PBEsol gives Mg2HfO4 (C2/m) a low-frequency dielectric constant of 14.
r2SCAN predicts that Sr4N2HI (R-3m) has a low-frequency dielectric constant of 16.
When AlP (F-43m) is measured, the static permittivity is 9.8 (300 K). r2SCAN predicts that zinc-blende AlP (F-43m) has a low-frequency dielectric constant of 9.
r2SCAN gives AgBrH3N (P2_1/m) a low-frequency dielectric constant of 6.
r2SCAN+D3(BJ)-ATM predicts that Ba2GaNbO6 (Fm-3m) has a low-frequency dielectric constant of 31.
r2SCAN gives SrMgS4 (I222) a low-frequency dielectric constant of 10.
PBEsol predicts that InGaAl2O6 (R3m) has a low-frequency dielectric constant of 14.
r2SCAN predicts that C4CaO4 (I4_1/amd) has a low-frequency dielectric constant of 7.
r2SCAN predicts that BeGeNa2SSe3 (P1) (ε_biax = +1.5% in the (001) plane) has a low-frequency dielectric constant of 10.
r2SCAN predicts that LaYMo2N6 (Pm) (+2.4% uniaxial strain along [001], other dimensions held) has a low-frequency dielectric constant of 27.
When unstrained CaSiO3 (α, C2/c) is measured, the static permittivity is 6.82 (ceramic, microwave frequency). PBEsol gives two-layer pseudowollastonite (CaSiO3) (C2/c) (+2.4% uniaxial strain along [001]) a low-frequency dielectric constant of 11.
Experiment gives unstrained BeO (P63mc) a static permittivity of 6.6 (microwave). PBEsol predicts that β-BeO (ε_biax = +3% in the (110) plane) has a low-frequency dielectric constant of 7.
PBEsol predicts that Ba2AlTaO6 (Fm-3m) has a low-frequency dielectric constant of 23.
PBEsol predicts that Co2Ge2NbTa (P-4m2) has a low-frequency dielectric constant of 31.
r2SCAN+D3(BJ)-ATM predicts that Na2AlGaSe4 (I-42m) has a low-frequency dielectric constant of 12.
r2SCAN predicts that KNaAsH (P3m1) has a low-frequency dielectric constant of 11.
r2SCAN predicts that CuH2K (C2/m) (+3% [001] uniaxial strain) has a low-frequency dielectric constant of 9.
As measured, SrWO4 (I41/a) has a static permittivity of 7.9 (ceramic, microwave frequency). r2SCAN gives scheelite SrWO4 (I41/a) a low-frequency dielectric constant of 9.
PBEsol gives AlVO4 (C2/m) a low-frequency dielectric constant of 10.
PBEsol predicts that Cl6LuRb3 (R-3) has a low-frequency dielectric constant of 6.
r2SCAN predicts that O8TiZr3 (P-43m) has a low-frequency dielectric constant of 29.
Experimentally, O5Sb2 (phase not stated) has a static permittivity of 20 (anodic passive film on the metal). PBEsol predicts that O5Sb2 (Fdd2) (ε_biax = +2% in the (001) plane) (remark: doubtful) has a low-frequency dielectric constant of 11.
Experiment gives unstrained HfO4Si (I41/amd) a static permittivity of 9.71 (powder, LCR meter at 1 MHz). PBEsol gives HfO4Si (I4_1/amd) (ε_biax = +1% in the (001) plane) a low-frequency dielectric constant of 12.
PBEsol gives AgLiO2 (C2/c) a low-frequency dielectric constant of 13.
r2SCAN gives BaCdOSe (P6_3mc) (ε_biax = +0.75% in the (0001) plane) a low-frequency dielectric constant of 11.
r2SCAN+D4 gives Rb2Ag2ThO4 (C2/m) a low-frequency dielectric constant of 10.
r2SCAN predicts that CdHgS2 (Pmc2_1) (remark: doubtful) has a low-frequency dielectric constant of 14.
PBEsol gives BrCl2K (R-3m) a low-frequency dielectric constant of 14.
As measured, unstrained AlNbO4 (C2/m) has a static permittivity of 12 (ceramic, at microwave frequency). PBEsol predicts that AlNbO4 (P2/c) (ε_biax = +1% in the (100) plane) has a low-frequency dielectric constant of 24.
r2SCAN+D3(BJ)-ATM predicts that B2C2Mg (Pnnm) has a low-frequency dielectric constant of 12.
PBEsol predicts that Ag2AuF6Na3 (C2/m) (ε_biax = +0.8% in the (001) plane) has a low-frequency dielectric constant of 6.
r2SCAN+D4 gives CaCdN4Si2 (I-4) a low-frequency dielectric constant of 12.